Task: estimate the HSE06 hybrid DFT result for BaCd2I2Br4 (I4/mmm).
Answer: calculated electronic band gap 0.81 eV

Q: What does r²SCAN+rVV10 give for glaserite K<sub>3</sub>Na(SO<sub>4</sub>)<sub>2</sub>?
A: The calculated electronic band gap is 5.92 eV.

Q: What does HSE06 hybrid DFT give for KWO<sub>2</sub>N (Pbcm)?
A: The calculated electronic band gap is 3.79 eV.

Task: estimate the HSE06 hybrid DFT result for Ba<sub>2</sub>ScO<sub>3</sub>F (I4mm).
Answer: calculated electronic band gap 5.04 eV

Task: estimate the DFT (PBEsol) result for YAgCd (P-62m).
Answer: calculated electronic band gap 0.00 eV

Task: estimate the HSE06 hybrid DFT result for Mg<sub>7</sub>CdTa<sub>4</sub>O<sub>18</sub> (P3).
Answer: calculated electronic band gap 5.47 eV

Task: estimate the HSE06 hybrid DFT result for scheelite-type SmAsO<sub>4</sub> (remark: 4f levels left out).
Answer: calculated electronic band gap 6.36 eV

Q: What does G0W0 with spin-orbit coupling give for fergusonite YNbO<sub>4</sub> (C2/c)?
A: The calculated electronic band gap is 5.73 eV.
In experiments on YNbO4 (C2/c), the band gap is 4.55 eV (monoclinic fergusonite, powder, UV-vis diffuse reflectance).

Q: What does G0W0 with spin-orbit coupling give for BaTeO<sub>3</sub> (Ama2)?
A: The calculated electronic band gap is 4.55 eV.
In experiments on BaTeO3 (P21/m), the optical gap is 3.8 eV (from a Tauc plot for direct transitions, at an unstated temperature, by diffuse reflectance, on a powder).

Q: What does G0W0 with spin-orbit coupling give for Ga<sub>2</sub>SiHSe<sub>2</sub> (P-3m1)?
A: The calculated electronic band gap is 2.10 eV.

Q: What does r2SCAN meta-GGA give for RbY3Zn4Te2 (R3m)?
A: The calculated electronic band gap is 0.00 eV.

Task: estimate the HSE06 hybrid DFT result for TlAgCdSe2 (P3m1).
Answer: calculated electronic band gap 0.94 eV

Q: What does DD-RSH-CAM with spin-orbit coupling give for SrSiP<sub>2</sub> (I-42d)?
A: The calculated electronic band gap is 1.91 eV.

Q: What does r2SCAN meta-GGA give for Mg2CdF6 (P-31m)?
A: The calculated electronic band gap is 5.84 eV.

Q: What does r²SCAN+rVV10 give for ZnAl2GeP4 (P2221)?
A: The calculated electronic band gap is 1.54 eV.

Q: What does HSE06 hybrid DFT give for WB2Se3S (P3m1)?
A: The calculated electronic band gap is 1.64 eV.

Task: estimate the r²SCAN+D4 result for Bi<sub>3</sub>CdO<sub>5</sub>I (P2<sub>1</sub>).
Answer: calculated electronic band gap 2.41 eV

Q: What does HSE06 hybrid DFT give for Na<sub>6</sub>Ba<sub>2</sub>CdO<sub>6</sub> (P-31m)?
A: The calculated electronic band gap is 3.12 eV.

Q: What does HSE06+D3 give for Mg<sub>2</sub>PoI<sub>2</sub> (R-3m)?
A: The calculated electronic band gap is 1.73 eV.

Task: estimate the r2SCAN meta-GGA result for RbNbB<sub>2</sub>O<sub>6</sub> (Cc).
Answer: calculated electronic band gap 4.13 eV

Task: estimate the DD-r²SCANH with spin-orbit coupling result for Ga<sub>2</sub>SiAs<sub>2</sub> (Imm2).
Answer: calculated electronic band gap 1.53 eV

Task: estimate the HSE06 hybrid DFT result for LiNb<sub>3</sub>O<sub>8</sub> (P31m).
Answer: calculated electronic band gap 4.15 eV
Experiment gives LiNb3O8 (P21/c) a band gap of 3.76 eV (powder, diffuse reflectance).

Task: estimate the DFT (PBEsol) result for K<sub>3</sub>PdC<sub>2</sub> (Pmmm).
Answer: calculated electronic band gap 0.00 eV

Q: What does r2SCAN meta-GGA give for zinc-blende MgTe?
A: The calculated electronic band gap is 3.10 eV.
Measurements on it find a band gap of 3.6 eV.

Q: What does HSE06 hybrid DFT give for rhombohedral CsPbF<sub>3</sub>?
A: The calculated electronic band gap is 4.79 eV.

Task: estimate the G0W0 with spin-orbit coupling result for In4Nb2O7 (P-3m1).
Answer: calculated electronic band gap 1.80 eV

Task: estimate the HSE06 hybrid DFT result for UTiV<sub>2</sub>O<sub>10</sub> (C2/c).
Answer: calculated electronic band gap 3.52 eV

Q: What does r2SCAN meta-GGA give for ZnHf(CN<sub>2</sub>)<sub>3</sub> (P-6c2)?
A: The calculated electronic band gap is 2.46 eV.

Task: estimate the HSE06 hybrid DFT result for Bi<sub>2</sub>Br<sub>3</sub>Cl<sub>3</sub> (P312).
Answer: calculated electronic band gap 3.45 eV

Q: What does HSE06 hybrid DFT give for CsCdNbTe<sub>4</sub> (I-4)?
A: The calculated electronic band gap is 1.72 eV.

Q: What does r2SCAN meta-GGA give for K<sub>2</sub>GeSi<sub>3</sub>O<sub>9</sub> (P6<sub>3</sub>/m)?
A: The calculated electronic band gap is 5.18 eV.

Q: What does r2SCAN meta-GGA give for Ca<sub>2</sub>NiH<sub>6</sub> (Fm-3m)?
A: The calculated electronic band gap is 0.00 eV.